First-principles data

## Ca₂Sb₂O₅ (P2₁/m)
r2SCAN results
calculated energy band gap: 2.8 eV

## LaPd₅ (P6/mmm)
PBEsol results
bulk modulus B_0: 150 GPa

## TiW2Co9 (R-3m)
r2SCAN results
calculated energy band gap: 0.0 eV

## wadsleyite (Mg2SiO4) (Imma)
a hybrid's calculation of manganese's light (HSE06 ΔSCF on r²SCAN+U's structure, scaled to measurement) results
photon energy of Mn(II) emission: 1.51 eV